DFT results

orthorhombic GeSe, atomically thin sheet, thickness of 4 layers; rev-vdW-DF2; E_vac − E_VBM: 4.79 eV [measured: GeSe (orthorhombic (GeS-type, Pnma)): ionisation energy 5.47 eV (photoemission)]
MoSTe, bismuth at the tellurium position in a sheet, 1 out of 12; HSE06 hybrid DFT (remark: doubtful); E_vac − E_VBM: 6.13 eV
cubic Ag₂O(111) surface (No. 224), 5.4 Å thick layer; HSE06+D3(BJ); E_vac − E_VBM: 5.83 eV
Cd₂ZnCl₆ (No. 12), atomically thin sheet, 1 monolayer; DFT-LDA; E_vac − E_VBM: 8.12 eV
rock-salt ScN(001) surface (No. 225), 6.8 Å thick layer; DFT (PBEsol); E_vac − E_VBM: 3.56 eV
InAl2N3 (P3m1), (11-20) surface, 4.9 Å film; PBE+D3; E_vac − E_VBM: 4.90 eV
12R-PbI2 (R-3m), sheet, 1 layer; PBE+D3(BJ); E_vac − E_VBM: 6.31 eV
Ge3SSeTe (P3m1), (11-20) surface, 4.0 Å film; DFT (PBEsol); E_vac − E_VBM: 4.90 eV